Computed values

| Crystal | Space group | Case | Functional | Remark | Result | experiment |
|---|---|---|---|---|---|---|
| hexagonal Y2O3 | #164 | neutral native oxygen interstitial (O_i), 30-atom cell | HSE | - | calculated largest spacing between adjacent energy levels near the Fermi level 5.707 eV; calculated ε(lowest unoccupied) − ε(highest occupied) 5.707 eV | undoped Y2O3 (cubic, Ia-3): band gap 5.6 eV |
| α-Ga2O3 | #167 | neutral native oxygen interstitial (O_i), 40-atom cell | HSE06@PBE | - | calculated largest spacing between adjacent energy levels near the Fermi level 3.458 eV; calculated ε(lowest unoccupied) − ε(highest occupied) 3.458 eV | undoped Ga2O3 (α, corundum, R-3c): band gap 5.1 eV |
| M'-YTaO4 | #13 | nitrogen-on-oxygen substitution (N_O) (3-fold site), 12.5% N | r²SCAN | - | calculated largest spacing between adjacent energy levels near the Fermi level 2.269 eV; calculated ε(lowest unoccupied) − ε(highest occupied) 1.223 eV | YTaO4 (P2/c): optical gap 5.1 eV (at an unstated temperature, from absorption and luminescence, on a powder) |
| Al3 In1 O6 | #146 | cadmium-on-indium substitution (Cd_In), 1 in 4 | vdW-DF-C09 | - | calculated largest spacing between adjacent energy levels near the Fermi level 3.337 eV; calculated ε(lowest unoccupied) − ε(highest occupied) 0.000 eV | - |
| chalcopyrite-type ZnGeP2 | - | aluminum-on-germanium substitution (Al_Ge), 1 in 8 | GGA-PBEsol | - | calculated largest spacing between adjacent energy levels near the Fermi level 1.145 eV; calculated ε(lowest unoccupied) − ε(highest occupied) 0.000 eV | undoped ZnGeP2 (chalcopyrite, I-42d): band gap 2.2 eV (0 K, direct) |
| O8 V2 Zn3 | #64 | - | GGA-PBE | - | calculated largest spacing between adjacent energy levels near the Fermi level 2.664 eV; calculated ε(lowest unoccupied) − ε(highest occupied) 2.664 eV | band gap 2.96 eV (powder, UV-vis absorption edge with integrating sphere) |
| Mg2Sn3O8 | P63mc | Zn substituting for Mg (4-fold site), 1 in 4 | HSE06@PBE | - | calculated largest spacing between adjacent energy levels near the Fermi level 3.772 eV; calculated ε(lowest unoccupied) − ε(highest occupied) 3.772 eV | - |
| B1 N1 | #187 | - | DFT-LDA | - | calculated largest spacing between adjacent energy levels near the Fermi level 4.234 eV; calculated ε(lowest unoccupied) − ε(highest occupied) 4.234 eV | optical gap 6.04 eV (deep-UV cryogenic micro-photoluminescence of the exciton) |
| Ga2 In2 S3 Se1 | #156 | neutral gallium antisite on the indium site (Ga_In) (next to 1 In and 3 Se), under +1.5% of biaxial strain in the (0001) plane, 32-atom cell | PBE+D4 | - | calculated largest spacing between adjacent energy levels near the Fermi level 0.561 eV; calculated ε(lowest unoccupied) − ε(highest occupied) 0.561 eV | - |
| willemite-II Si3N4 | - | - | HSE06@PBE | - | calculated largest spacing between adjacent energy levels near the Fermi level 5.582 eV; calculated ε(lowest unoccupied) − ε(highest occupied) 5.582 eV | Si3N4 (amorphous): band gap 5.0 eV (298 K) |
| Mo2 S1 Se2 Te1 | #156 | bromine-on-selenium substitution (Br_Se) (site 2 of 2), 12.5% Br | r2SCAN+rVV10 | - | calculated largest spacing between adjacent energy levels near the Fermi level 0.217 eV; calculated ε(lowest unoccupied) − ε(highest occupied) 0.000 eV | - |
| Mo1 S4 W1 | #187 | under -3% of biaxial strain in the (0001) plane | GGA-PBE | - | calculated largest spacing between adjacent energy levels near the Fermi level 0.882 eV; calculated ε(lowest unoccupied) − ε(highest occupied) 0.882 eV | unstrained Mo1 S4 W1 (alloy, P63/mmc): band gap 1.4 eV (photoluminescence at ambient conditions) |
| Cd4 Te5 Zn1 | #8 | - | HSE06@PBE | - | calculated largest spacing between adjacent energy levels near the Fermi level 1.347 eV; calculated ε(lowest unoccupied) − ε(highest occupied) 1.347 eV | Cd0.8Zn0.2Te (alloy, F-43m): optical gap 1.57 eV (300 K, transmission cut-on energy, optical transmission) |
| Ga3 In1 S2 Se2 | #156 | tellurium-on-sulfur substitution (Te_S) (next to 3 Ga), 1 in 8 | PBE+D3(BJ) | - | calculated largest spacing between adjacent energy levels near the Fermi level 0.896 eV; calculated ε(lowest unoccupied) − ε(highest occupied) 0.896 eV | - |
| ilmenite ZnSnO3 | - | neutral native oxygen interstitial (O_i), 40-atom cell | GGA-PBE | - | calculated largest spacing between adjacent energy levels near the Fermi level 0.892 eV; calculated ε(lowest unoccupied) − ε(highest occupied) 0.892 eV | undoped ZnSnO3 (R-3): optical gap 3.7 eV (at an unstated temperature, by optical absorption) |
| S4 Ti1 Zr1 | #164 | - | HSE | - | calculated largest spacing between adjacent energy levels near the Fermi level 0.756 eV; calculated ε(lowest unoccupied) − ε(highest occupied) 0.756 eV | - |
| Ag1 F2 H1 | #166 | lead-on-silver substitution (Pb_Ag), 1 in 8 | GGA-PBEsol | - | calculated largest spacing between adjacent energy levels near the Fermi level 1.860 eV; calculated ε(lowest unoccupied) − ε(highest occupied) 0.000 eV | - |
| Hf2 S3 Se3 Zr1 | #156 | niobium-on-hafnium substitution (Nb_Hf) (site 2 of 2), 12.5% Nb | SCAN | - | calculated largest spacing between adjacent energy levels near the Fermi level 0.257 eV; calculated ε(lowest unoccupied) − ε(highest occupied) 0.000 eV | - |
| AlB3N4 | Amm2 | neutral N vacancy (next to 4 B), 48-atom cell | HSE06@PBE | - | calculated largest spacing between adjacent energy levels near the Fermi level 1.945 eV; calculated ε(lowest unoccupied) − ε(highest occupied) 0.784 eV; net magnetic moment of the simulation cell (spin only) 1 μB; largest local spin magnetic moment μ_spin 0.096 μB | - |
| Al1 Ga2 N3 | #8 | carbon-on-nitrogen substitution (C_N) (site 4 of 6), 5.56% C | GGA-PBE | doubtful: the moment doesn't fit the electron count, so bands are partly filled on this k-mesh | calculated largest spacing between adjacent energy levels near the Fermi level 2.043 eV; calculated ε(lowest unoccupied) − ε(highest occupied) 0.000 eV | Al1 Ga2 N3 (alloy, P63mc): band gap 4.09 eV (film, photoluminescence peak) |
| Zn4TeSe3 | P-43m | - | HSE06@PBE | - | calculated largest spacing between adjacent energy levels near the Fermi level 1.958 eV; calculated ε(lowest unoccupied) − ε(highest occupied) 1.958 eV | - |
| S2 W1 | #194 | phosphorus-on-sulfur substitution (P_S), 1 in 16 | PBE+D3(BJ) | - | calculated largest spacing between adjacent energy levels near the Fermi level 0.597 eV; calculated ε(lowest unoccupied) − ε(highest occupied) 0.000 eV | undoped S2 W1 (2H, P63/mmc): band gap 1.3 eV (indirect) |
| Cd1 Mg2 O3 | #164 | nitrogen-on-oxygen substitution (N_O) (next to 3 Cd and 3 Mg), 1 in 12 | GGA-PBEsol | doubtful | calculated largest spacing between adjacent energy levels near the Fermi level 1.371 eV | - |
| Zr2GeSiO8 | I-4 | neutral Ge-on-Zr antisite (site 2 of 2), 24-atom cell | HSE | doubtful | calculated largest spacing between adjacent energy levels near the Fermi level 2.918 eV | - |